First-principles data

## Mo2CH [No. 141]
r²SCAN results
volume: 10 Å³/atom

## Th2Mo2C3 [C2/m]
r²SCAN results
volume: 16 Å³/atom

## ZnLiNaBr4 [No. 82]
r2SCAN+rVV10 results
volume: 27 Å³/atom

## LiMgN [P4/nmm]
rev-vdW-DF2 results
volume: 9 Å³/atom

## Th2CuTe6 [No. 6]
r2SCAN+rVV10 results
volume: 32 Å³/atom

## YGe [No. 62]
r²SCAN results
volume: 23 Å³/atom

## Mg2CuCsTe3 [No. 40]
r2SCAN+rVV10 results
volume: 33 Å³/atom

## RbICl2 [Pnma]
r2SCAN+rVV10 results
volume: 32 Å³/atom

## NiYbBC [No. 129]
r²SCAN results
volume: 12 Å³/atom

## Be3Ni4Si [No. 229]
r²SCAN results
volume: 9 Å³/atom

## YNiAl4 [Cmcm]
LDA results
volume: 16 Å³/atom

## NaCaYCdF8 [I-4m2]
r²SCAN results
volume: 13 Å³/atom

## Hf4CN2S2 [No. 166]
r²SCAN results
volume: 15 Å³/atom

## SrSiP2 [No. 122]
r²SCAN results
volume: 23 Å³/atom

## SnTh2Te [No. 225]
r²SCAN results
volume: 29 Å³/atom

## Rb2GeSe3 [No. 12]
r²SCAN results
volume: 35 Å³/atom
experiment: volume 33.99 Å³/atom (diffraction)